Simulation summary

tetragonal LiBO2, -1.5% strain along the [001] axis, no transverse cell relaxation
functional: GW (G₀W₀@PBE)
calculated band gap: 10.0 eV
experimental value: unstrained LiBO2 (P21/c): optical gap = 7.56 eV (vacuum-UV transmission cutoff)

Nb2WMo (space group Pmm2), at 8 GPa
functional: GGA-PBE
largest W–ligand distance in the first coordination shell: 2.791 Å
(V − V0)/V0: -3.284 %

half-Heusler HfPtSn, fixed TiPtSn cell
functional: GGA-PBE
remark: without LO-TO splitting
highest optical phonon frequency at Γ: 190 cm⁻¹

tetragonal Pb2HfTiO6 (space group P4mm)
functional: SevenNet-0 (machine-learned potential)
modulus of rigidity (Hill average): 42.98 GPa
VRH-averaged elastic modulus E: 112.8 GPa
relative energy E_rel (reference: Imm2 structure): -11.26 meV atom⁻¹

hexagonal MoSeTe (space group P-6m2), +0.5% isotropic strain within the (0001) plane
functional: PBE+D3(BJ)
strain energy per atom: 0.527 meV atom⁻¹
average in-plane stress (tensile positive): 0.932 GPa

hcp Pt (space group P63/mmc)
functional: GGA-PBE
average volume per atom: 16 A^3/atom
experimental value: Pt (Fm-3m): volume = 15.09 Å³/atom (diffraction)

Sr2AlSbO6 (space group Fm-3m), +0.75% uniaxial strain along [110]
functional: PET-OMat-S (machine-learned potential)
strain energy per atom: 0.536 meV atom⁻¹
uniaxial stress σ (positive in tension): 1.896 GPa

rutile GeO2 (space group P42/mnm), at 4 GPa
functional: GGA-PBEsol
a: 4.398 Å
unit-cell edge length c: 2.877 Å
crystal density: 6.244 g cm⁻³
mean nearest-neighbor separation: 1.879 Å
mean distance d_avg of the 6 nearest atoms from the Ge site: 1.886 Å
experimental value: GeO2 (P42/mnm) at ambient pressure: a = 4.396 Å (298 K, X-ray powder diffraction); GeO2 (rutile structure, P42/mnm) at ambient pressure: density = 6.279 g/cm³ (298 K)

Cd2SeTe (space group R3m), +1% biaxial strain in the (0001) plane
functional: GGA-PBEsol
average volume per atom: 32 A^3/atom

hexagonal ZnSiN2 (space group P-6m2), at 6 GPa
functional: rev-vdW-DF2
average volume per atom: 11 A^3/atom

VSe2, two-dimensional (2D) nanosheet, uniaxially strained by +3% along a shortest lattice vector
functional: GGA-PBEsol
density of states within about 0.2 eV of the Fermi energy: 0.513 states/eV per atom
spin polarization near EF: -5.22 %
largest atomic spin magnetic moment: 0.755 Bohr magnetons
strain energy per atom: 5.526 meV atom⁻¹
2D uniaxial stress σ (positive in tension): 2.070 N/m

rhombohedral ScIn2GaO6 (space group R3), uniaxial [1-100] strain of +1%
functional: SevenNet-l3i5+D3(BJ) (machine-learned potential)
strain energy per atom: 0.684 meV atom⁻¹
uniaxial stress σ (positive in tension): 1.857 GPa